Simulation summary

- L12 TiNi$_{3}$ [Pm-3m]: MACE-MPA-0 (machine-learned potential) E$_{f}$ -0.46 eV atom⁻¹; vs experiment: TiNi3 (hexagonal, P63/mmc): formation enthalpy -33.5 kcal/mol (298 K)
- Ru$_{2}$Ni$_{4}$AlGe$_{5}$ [I4/mmm]: r2SCAN lattice parameter a 4.230 Å, unit-cell parameter c 17.07 Å, mass density 8.992 g cm⁻³, ⟨d$_{NN}$⟩ 2.525 Å
- NiB$_{4}$ [R-3m]: optB88-vdW average DOS within approximately ±0.2 eV of the Fermi level 0.173 states/eV per atom
- Zr$_{4}$Ti$_{3}$VAs$_{4}$ [C2/m]: PBEsol B$_{0}$ 154 GPa
- HfZrO4 [Pmn21]: r2SCAN lowest q = 0 optical phonon frequency ν$_{opt}$ (minus sign if imaginary) 89.37 cm⁻¹, average high-frequency dielectric constant 5.539, zero-frequency electronic refractive index (directional average) 2.354
- YGa [Cmcm]: r2SCAN calculated energy gap 0.00 eV
- Ta$_{2}$GeC [P6$_{3}$/mmc]: revTPSS average DOS within approximately ±0.2 eV of the Fermi level 0.310 states/eV per atom
- InBiS$_{2}$ [R3m]: B1WC calculated direct band gap 1.400 eV
- Cd2HgZnSe4 [Cm], -1.6% biaxial strain in the (001) plane: r2SCAN strain energy 2.805 meV/atom, direction-averaged in-plane stress σ$_{ip}$ (positive for tension) -1.032 GPa
- LaRuNi [Imma]: r2SCAN calculated energy gap 0.00 eV
- zinc indium selenide (ZnIn$_{2}$Se$_{4}$) [P-42m], (001) in-plane biaxial strain of -2%: PET-OMat-S (machine-learned potential) lowest q = 0 optical phonon frequency ν$_{opt}$ (minus sign if imaginary) 53.50 cm⁻¹
- SrMg$_{3}$SnN$_{4}$ [Cm], (001) in-plane biaxial strain of +1.5%: SevenNet-0 (machine-learned potential) lowest q = 0 optical phonon frequency ν$_{opt}$ (minus sign if imaginary) 56.09 cm⁻¹
- Ba$_{3}$Ca$_{2}$SnS$_{6}$ [C2]: PBEsol calculated direct band gap 1.891 eV
- gamma-titanium monoaluminide, under uniaxial strain of -1% in the [001] direction: HSE06 lowest q = 0 optical phonon frequency ν$_{opt}$ (minus sign if imaginary) 282.1 cm⁻¹
- CaAuMnSi2 [I-4m2]: N12 B$_{0}$ 91 GPa
- Ag$_{2}$HgSiSeTe$_{3}$ [Cm]: r2SCAN cell volume per atom 30.1 Å3/atom
- CdHgS$_{2}$ [P-4m2]: HSE06 (remark: without LO-TO splitting) highest-frequency Γ mode without LO–TO splitting 284 cm⁻¹
- strontium monoxide (SrO) [P6$_{3}$/mmc]: LAK calculated energy gap 3.53 eV; vs experiment: SrO (Fm-3m): band gap 5.7 eV
- YLuInO$_{2}$ [I4mm]: HSE06 (remark: without LO-TO splitting) highest-frequency Γ mode without LO–TO splitting 573 cm⁻¹
- RuRh [P-6m2]: PBEsol average DOS within approximately ±0.2 eV of the Fermi level 1.072 states/eV per atom, mean carrier speed at the Fermi energy 4.682 10⁵ m/s, polycrystalline shear modulus in the Voigt-Reuss-Hill approximation 158.2 GPa, Young's modulus (Voigt–Reuss–Hill average) 408.2 GPa, elastic tensor component C$_{11}$ 565.3 GPa, elastic tensor component C$_{12}$ 196.6 GPa
- Ti$_{3}$Mo$_{3}$Ge$_{2}$Si [P-62m], under uniaxial strain of -1% in the [0001] direction: HSE06 (remark: without LO-TO splitting) highest-frequency Γ mode without LO–TO splitting 454 cm⁻¹
- barium metaantimonate (BaSb$_{2}$O$_{6}$) [P4/mmm], (001) in-plane biaxial strain of -2%: vdW-DF-C09 cell volume per atom 14.6 Å3/atom; vs experiment: unstrained BaSb2O6 (P-31m): volume 15.59 Å³/atom (294 K, diffraction)
- NiPd3Si8 [Pm-3m]: MS-B86bl E$_{f}$ -0.20 eV atom⁻¹
- LiFeF$_{6}$ [R-3]: HSE06 largest atomic spin magnetic moment 2.595 μ_B
- lithium aluminium oxide (LiAlO$_{2}$) [R-3m]: HSE06+BSE lowest direct exciton binding energy 0.773 eV, lowest optically allowed excitonic transition energy 4.929 eV, BSE refractive index at 589 nm 1.755; vs experiment: LiAlO2 (phase not stated): refractive index 1.6038 (at 589 nm, least principal value)
- SnHf$_{3}$CGe$_{3}$ [P3m1], keeping the SnPb$_{3}$CGe$_{3}$ lattice: PET-OMAD-S (machine-learned potential) (remark: without LO-TO splitting) highest-frequency Γ mode without LO–TO splitting 604 cm⁻¹
- NiCu$_{3}$In$_{2}$ [P-3m1]: BLYP cell volume per atom 16.0 Å3/atom
- In3TeIS [P3m1, No. 156], on the lattice of In3TeSeS: PBEsol (remark: doubtful) average DOS within approximately ±0.2 eV of the Fermi level 0.441 states/eV per atom
- Cr3Si-type Nb$_{3}$Pt: WC average DOS within approximately ±0.4 eV of the Fermi level 1.112 states/eV per atom
- ZrRhNiCu [Pmmm], under uniaxial strain of +3% in the [001] direction: r2SCAN calculated energy gap 0.00 eV
- Ga$_{7}$NP$_{3}$Sb$_{3}$ [R3m]: LDA calculated energy gap 0.00 eV
- Ga4Al2P3As3 [P-4m2]: PET-OMat-S (machine-learned potential) cell volume per atom 22.2 Å3/atom